DFT results

Calculations on RuNiAl$_2$ in No. 123 (+1.6% isotropic strain within the (001) plane) with DFT (PBE) yield a cell volume per atom of 13 Å³/atom.
With MACE-MPA-0 (machine-learned potential), we obtain for InAlO$_3$ in No. 161 a bulk modulus B of 167 GPa.
With rev-vdW-DF2, we obtain for NiCoN$_2$Cl$_2$ in No. 38 (remark: not the ground state) a density of states within about 0.2 eV of the Fermi energy of 0.528 states/eV per atom, a spin polarization near the Fermi level of 3.51 % and a maximum spin magnetic moment on a single atom of 0.609 μ_B.
With PET-OMat-S (machine-learned potential), we obtain for Co$_7$Sn$_4$ in No. 187 (remark: without LO-TO splitting) an ω$_{max}$(Γ) of 262 cm-1.
As measured, SiS2 (Ibam) has a highest zone-centre phonon of 630 cm⁻¹ (bulk chain structure of edge-sharing tetrahedra, Raman). Calculations on orthorhombic SiS2 in Ibam with PBE+D3(BJ) (remark: without LO-TO splitting) yield an ω$_{max}$(Γ) of 612 cm-1.
Experimentally, La2O3 (C-form, Ia-3) has an optical gap of 5.6 eV (film, onset of strong absorption, UV absorption edge). With PBE0@PBE, we obtain for hexagonal lanthanum oxide in No. 164 (sheared by +4.5% between the [1$\bar{1}$00] and [11$\bar{2}$0] axes) a calculated minimum direct band gap of 6.584 eV.
With r2SCAN+rVV10, we obtain for ScInN2 in Cm (+3.6% shear strain between [001] and [010]) a calculated VBM–CBM gap of 1.8 eV.
Calculations on TaZrC in P3m1 (on the lattice of TaVC) with revTPSS yield a density of states within about 0.2 eV of the Fermi energy of 0.602 states/eV per atom and a mean Fermi speed of 4.024 10⁵ m/s.